Calculated properties

Compound  Space group  Case  Functional  Remark  Result  experiment
TiAl3-type Pt<sub>3</sub>V  -  -  r2SCAN  doubtful  volume 15 Å³/atom  volume 14.58 Å³/atom (diffraction)
trigonal Zn<sub>2</sub>MgO<sub>3</sub>  P3m1  [0001] axis strained uniaxially by +1%  PBEsol on HSE06 bands + spin-orbit coupling  -  electron mobility at 300 K (mean over directions) 210.9 cm²/(V s); electron mobility at 300 K (along the stress) 221.2 cm²/(V s); electron mobility at 300 K (across the stress, on average) 205.8 cm²/(V s)  -
NiAs-type PdSb  -  -  r2SCAN  -  resistivity times mean free path, ρλ (in the basal plane) 10.12 10⁻¹⁶ Ω m²; resistivity times mean free path, ρλ (along c) 10.34 10⁻¹⁶ Ω m²  -
hexagonal MoGe  P-6m2  -  PET-OMAD-S (machine-learned potential)  -  volume 16 Å³/atom  -